| compound | space group | case | measured | functional | remark | volume [Å^3/atom] |
|---|---|---|---|---|---|---|
| Bi2O2.25S0.75 | P21/c, #14 | random mixed crystal | - | DFT-r2SCAN | The cell didn't keep the structure that is given, since its atoms moved up to 1.2 Å from their sites, so its values are those of a distorted form | 20.1 |
| tantalum vanadium oxide TaV2O6 | P42/mnm, #136 | - | - | DFT-r2SCAN | - | 10.5 |
| La0.036In0.964P | F-43m, #216 | random mixed crystal | - | r²SCAN+rVV10 | - | 25.8 |
| Mg2Si5N8 | Cc, #9 | - | - | DFT-r2SCAN | - | 11.2 |
| Nb0.278Ta0.722Si2 | P6222, #180 | random mixed crystal | - | DFT-r2SCAN | - | 14.4 |
| Ta0.5Nb0.5N | P-6m2 | random alloy | - | DFT-r2SCAN | - | 10.8 |
| In0.9Y0.1TaO4 | P2/c, #13 | random mixed crystal | - | DFT-r2SCAN | - | 12.2 |
| ScGe0.733Si0.267 | Cmcm | random alloy | - | DFT-r2SCAN | - | 18.8 |
| Ta0.5Nb0.5S3 | P21/m, #11 | random mixed crystal | - | r²SCAN+rVV10 | - | 18.8 |
| HfBi intermetallic | Pmmn, #59 | - | - | r²SCAN+rVV10 | - | 26.9 |
| Cr0.25Co0.75Si | P213, #198 | random mixed crystal | - | DFT-r2SCAN | - | 11.0 |
| Cu2HgGe0.733Sn0.267S4 | I-42m | random alloy | - | DFT-r2SCAN | - | 20.3 |
| CaH6S4O16 | P-1, #2 | - | - | r²SCAN+rVV10 | - | 11.7 |
| Sr2PdGa intermetallic | R3m, #160 | - | - | r²SCAN+rVV10 | - | 33.3 |
| Cr0.067Pb0.933Te | Fm-3m, #225 | random mixed crystal | - | r²SCAN+rVV10 | - | 33.5 |
| ZrCo0.25Fe0.75Si | Pnma, #62 | random mixed crystal | - | DFT-r2SCAN | - | 15.3 |
| InRhO3 | R-3c | random alloy | - | DFT-r2SCAN | - | 11.7 |
| ZrAuGa intermetallic | P63/mmc, #194 | - | - | DFT-r2SCAN | - | 18.2 |
| stannite copper cadmium tin selenide | - | - | volume = 24.26 Å³/atom (diffraction) | DFT-r2SCAN | - | 24.6 |
| Fe0.062Cd0.938Se | P63mc, #186 | random mixed crystal | - | r²SCAN+rVV10 | - | 28.0 |
| In0.733Y0.267Te | Fm-3m | random alloy | - | r²SCAN+rVV10 | - | 31.4 |
| titanium oxide Ti4O5 | I4/m, #87 | - | - | DFT-r2SCAN | - | 10.0 |
| Pt0.508Fe0.492 | Fm-3m, #225 | random mixed crystal | - | DFT-r2SCAN | - | 14.0 |
| Co2.333Ni0.667V2O8 | Cmce, #64 | random mixed crystal | - | r²SCAN+U | - | 11.0 |
| bulk Janus 3R-molybdenum sulfide selenide | - | - | - | r²SCAN+rVV10 | - | 19.3 |
| WSF4 | Pca21, #29 | - | volume = 18.40 Å³/atom (diffraction) | r²SCAN+rVV10 | - | 17.2 |
| Sr6YFeB6O18 | R-3, #148 | - | - | r²SCAN+U | - | 12.3 |
| SrSb2F12 | P-1 | - | - | r²SCAN+rVV10 | - | 13.1 |
| ZrSi0.25Ge0.75O4 | I41/a, #88 | random mixed crystal | - | DFT-r2SCAN | - | 10.3 |
| Cd0.75Mg0.25Se | P63mc | random alloy | - | r²SCAN+rVV10 | - | 27.8 |
| Al0.75V0.25B2 | P6/mmm, #191 | random mixed crystal | - | DFT-r2SCAN | - | 8.2 |
| CaGa0.4Al3.6O7 | C2/c, #15 | random mixed crystal | - | DFT-r2SCAN | - | 12.5 |